Calculations on ZrHfO₄ in P4̄m2 with GGA-PBEsol yield a calculated band gap of 4.19 eV. With MACE-MPA-0 (machine-learned potential), we obtain for ZrMoN₂ in P4/mmm a shear modulus (Hill average) of 91.30 GPa, a Young's modulus (Hill average) of 247.3 GPa, an elastic constant C11 of 395.8 GPa, an elastic constant C12 of 289.8 GPa, an elastic constant C13 of 155.2 GPa and an elastic constant C33 of 553.1 GPa. Calculations on Hf₂ZrGeO₈ in P2 with GGA-PBE (remark: doubtful) yield a hole mass (harmonic mean over directions) of 4.649 m_e. With PBE+D3(BJ), we obtain for NbSnTe₄ in P3m1 (in the VSnTe₄ lattice) a mean distance to the nearest neighbour of 2.864 Å and a mean distance from the Nb site to its 6 nearest neighbours of 2.828 Å. With r²SCAN, we obtain for Sr2ZrVO6 in P4/mmm a calculated band gap of 0.00 eV. With PET-OMat-S (machine-learned potential), we obtain for Tl2Cu2SnS4 in Ibam (-1.2% biaxial strain in the (100) plane) a volume of 23.3 Å³ per atom. When unstrained Tl2Cu2SnS4 (Ibam) is measured, the volume is 22.58 Å³/atom (175 K, diffraction). Calculations on NaLaTi₂O₆ in Fm3̄m with GGA-PBE (remark: doubtful) yield a mean electron effective mass of 0.58 electron masses. Calculations on MgZn₄S₅ in I4̄m2 with MACE-MPA-0 (machine-learned potential) yield an elastic constant C44 of 39.17 GPa, a Poisson's ratio (Hill average) of 0.321, a longitudinal speed of sound in a polycrystal of 5.416 km/s, a transverse speed of sound in a polycrystal of 2.781 km/s and an elastic Debye temperature of 337.4 K. Calculations on TaWN₂ in Pmm2 (50% unlike-species pairs, Pmm2 ordering) with optB86b-vdW yield a density of states within about 0.4 eV of the Fermi level of 0.387 states/eV per atom. With PBE+U, we obtain for GeMn₃CoO₇ in P6₃ a lattice constant a of 8.029 Å and a lattice constant c of 4.943 Å. Calculations on BeSnCTe in R3m with rev-vdW-DF2 yield a formation energy of 0.63 eV per atom. With GGA-PBE, we obtain for NdY₂O₄Cl in P4/mmm a formation energy of -3.21 eV per atom.